Formula	Space group	Case	experimental value	Method	Remark	Result
ZnRbSb	P6̄m2, no. 187	-	-	PBEsol	doubtful	static dielectric constant ε0 17.9
ScLuRb₂S₄	P2/m, no. 10	-	-	r2SCAN+D3(BJ)-ATM	-	static dielectric constant ε0 12.1
CoY₆O₁₂	R3̄, no. 148	-	-	PBEsol	-	single-crystal elastic constant C44 55.80 GPa; largest local spin magnetic moment μ_spin 1.567 Bohr magnetons; ν (Hill average) 0.342; vL (polycrystal) 6.499 km/s; S-wave velocity of the polycrystalline material 3.183 km/s; Debye temperature ΘD from the average sound velocity 454.4 K
Zr4P2Se3S	Pm	-2.25% uniaxial strain along [100]	-	rVV10	-	lowest q = 0 optical phonon frequency ν_opt (minus sign if imaginary) 85.73 cm^-1
ringwoodite (Mg₂SiO₄)	-	+3% biaxial strain in the (110) plane, other dimensions held	-	SCAN+rVV10	-	energy difference ΔE with respect to the unstrained lattice 23.23 meV atom⁻¹; mean in-plane stress σ∥ (positive = tensile) 12.97 GPa
PbCd3Se3Te	Pmm2	-3% biaxial strain in the (010) plane	-	r²SCAN	-	mean atomic volume 32.3 Å3/atom
HgZn₃Se₂STe	Pm, no. 6	-	-	HLE17	-	electron effective mass m* 0.14 m₀
phi-AgIn2	I4/mcm	-1.5% biaxial strain in the (110) plane	-	PBEsol	-	near-Fermi-level density of states (DOS, window half-width ≈ 0.2 eV) 0.389 states/eV per atom; energy difference ΔE with respect to the unstrained lattice 1.126 meV atom⁻¹; mean in-plane stress σ∥ (positive = tensile) -0.790 GPa
InGaTe2	P3m1	+2.4% biaxial strain in the (0001) plane	-	HSEsol	-	calculated band gap Eg 0.33 eV
NbZnF₆	P312, no. 149	-	-	LDA	-	calculated band gap Eg 0.00 eV
ZnLiAsO₄	I4̄, no. 82	on the lattice of LiZnPO4	-	r2SCANh	-	calculated lowest direct band-gap energy E_dir 5.146 eV
InAuMg	F4̄3m, no. 216	-	-	r²SCAN	-	unit cell dimension a 6.454 Å; density 8.306 g/cm³; mean nearest-neighbour distance 2.794 Å
vacancy-ordered double perovskite SnRb₂Cl₆	-	-	highest zone-centre phonon = 318.2 cm⁻¹ (single crystal, 295 K, Raman)	r²SCAN	without LO-TO splitting	top zone-centre optical mode 308 cm^-1
Ag₂Lu₂Ba₂SeS₅	Cm, no. 8	-	-	PBEsol	doubtful	mean electronic dielectric constant ε∞ 7.377; static refractive index n(0) averaged over directions 2.716
SrCu2O2	I41/amd	-0.8% uniaxial strain along [110]	-	r²SCAN	-	lowest q = 0 optical phonon frequency ν_opt (minus sign if imaginary) 56.11 cm^-1; mean electronic dielectric constant ε∞ 5.568; static refractive index n(0) averaged over directions 2.360
Sn₂SrRb₂Se₄	C2/m, no. 12	-	-	r²SCAN	-	unit cell dimension a 18.09 Å; b lattice parameter 4.250 Å; c-axis length 8.858 Å; density 4.487 g/cm³; mean nearest-neighbour distance 2.896 Å; ∠(a, c) of the conventional cell 118.1 °
AlMnSi	I4/mmm, no. 139	on the lattice of MnGaSi	-	PBEsol	-	lowest q = 0 optical phonon frequency ν_opt (minus sign if imaginary) 122.8 cm^-1
BaSe₂S	P4̄2₁m, no. 113	-2% uniaxial strain along [100]	-	PET-OMat-S (machine-learned potential)	-	lowest q = 0 optical phonon frequency ν_opt (minus sign if imaginary) 52.96 cm^-1
Zn₂RbCsP₂	P3̄m1, no. 164	-	-	PBEsol	doubtful	mean electronic dielectric constant ε∞ 8.494; static refractive index n(0) averaged over directions 2.914
LuGeBi	Cmcm, no. 63	-	-	WC	-	calculated band gap Eg 0.00 eV
GaIn₃As₃Sb	Pm, no. 6	-	-	HSE06	-	mean atomic volume 28.7 Å3/atom
RhTa	P4/mmm, no. 123	-	-	LDA	-	mean atomic volume 15.0 Å3/atom
NaAgCdGeSe4	I-4	-	-	HSE06	-	calculated band gap Eg 1.82 eV
Ga2SeTeS	Cc	-	-	r2SCAN+D4	doubtful: it includes the strain energy of another functional's geometry	mixing energy relative to Ga₂SeTe₂ and Ga₂SeS₂ in the Imm2 structure 19.80 meV atom⁻¹
SnMnSr₂O₆	I4/m, no. 87	+1.2% biaxial strain in the (001) plane	-	PBEsol	-	lowest q = 0 optical phonon frequency ν_opt (minus sign if imaginary) -70.73 cm^-1
W₄Al	I4/m, no. 87	-	-	MACE-MPA-0 (machine-learned potential)	-	formation enthalpy 0.01 eV/atom
Ir₇Fe	Fm3̄m, no. 225	-	-	LDA	not the ground state	spin polarization near EF 1.20 %; largest local spin magnetic moment μ_spin 0.210 Bohr magnetons
Zr₃NbC₂N₂	Cmmm, no. 65	on the lattice of HfZr3C2N2	-	PBEsol	-	near-Fermi-level density of states (DOS, window half-width ≈ 0.2 eV) 0.327 states/eV per atom
tetragonal Fe₂B	I4/mcm, no. 140	at 4 GPa	Fe2B (I4/mcm) at ambient pressure: volume = 9.24 Å³/atom (diffraction)	PBEsol	-	mean atomic volume 8.5 Å3/atom
Ga₄Ta₃HfSb₄	I4mm, no. 107	-	-	LDA (VWN)	-	calculated band gap Eg 0.00 eV
CuAlSTe	Cc	+1% biaxial strain in the (001) plane	-	PBEsol	-	calculated lowest direct band-gap energy E_dir 1.262 eV
Te	R-3	-	Te (P3221): volume = 33.77 Å³/atom (diffraction)	PBEsol	doubtful: it relaxed to a cell whose proportions differ from the given one's by over 8%	mean atomic volume 32.8 Å3/atom